DFT results

With DFT-PBEsol, we obtain for tetragonal AgPSb₂Se₂ (No. 119) (remark: doubtful: it relaxed to a cell whose proportions differ from the given one's by over 8%) a V/N of 25.0 Å3/atom.
With SevenNet-l3i5 (machine-learned potential), we obtain for orthorhombic gallium tantalate (GaTaO₄) (No. 18) a V/N of 11.2 Å3/atom.
Calculations on hexagonal Sc₆Bi₂P (scandium bismuth phosphide) (No. 189) with SCAN+rVV10 yield a V/N of 22.1 Å3/atom.
With r2SCAN+rVV10, we obtain for NbMo2Se2Te4 (P3m1) a V/N of 25.2 Å3/atom.
Calculations on tetragonal intermetallic Ba₂Sr₂Zn (No. 139) (+1.5% uniaxial deformation along [100]) with DFT-PBEsol yield a V/N of 45.1 Å3/atom.
Calculations on trigonal MgCdZn₄Te₆ (magnesium cadmium zinc telluride) (No. 156) with DFT-HSE06 yield a V/N of 30.8 Å3/atom.
Calculations on orthorhombic As₅Bi₂Ga₆In (No. 44) (+1.5% equibiaxial strain in (001)) with DFT-PBEsol yield a V/N of 26.2 Å3/atom.
With r2SCAN+D3(BJ), we obtain for orthorhombic Nb₂WMoSe₈ (niobium tungsten molybdenum selenide) (No. 25) (+1.5% uniaxial deformation along [100]) a V/N of 21.5 Å3/atom.
Calculations on triclinic CaGeO₇SiTi (No. 1) with MACE-MPA-0+D3(BJ) (machine-learned potential) yield a V/N of 12.1 Å3/atom.
Calculations on tetragonal GeMgN₄Sc₂ (No. 121) (-1% uniaxial deformation along [100]) with DFT-HSE06 yield a V/N of 13.2 Å3/atom.
In experiments on unstrained IF5 (C2/c), the volume is 15.91 Å³/atom (diffraction). Calculations on orthorhombic iodine pentafluoride (IF₅) (No. 36) (+3% equibiaxial strain in (001)) with rev-vdW-DF2 yield a V/N of 17.4 Å3/atom.
With DFT-PBEsol, we obtain for orthorhombic intermetallic FePtPdNi (No. 25) (-3.6% equibiaxial strain in (100)) a V/N of 12.7 Å3/atom.
Calculations on hexagonal CuNiPdSi₃Y₃ (No. 174) (-2.4% equibiaxial strain in (0001)) with r2SCAN+rVV10 yield a V/N of 17.0 Å3/atom.
With DFT-HSE06, we obtain for orthorhombic TiNiSi₄ (titanium nickel silicide) (No. 22) a V/N of 13.1 Å3/atom.
Measurements on C2N2Se3 (Pnma) at ambient pressure find a volume of 21.99 Å³/atom (diffraction). Calculations on C2N2Se3 (Pnma) (at 2 GPa) with rVV10 yield a V/N of 19.1 Å3/atom.
With DFT-r2SCAN, we obtain for AuBe5-type Ni₅U (+1% equibiaxial strain in (001)) a V/N of 12.6 Å3/atom.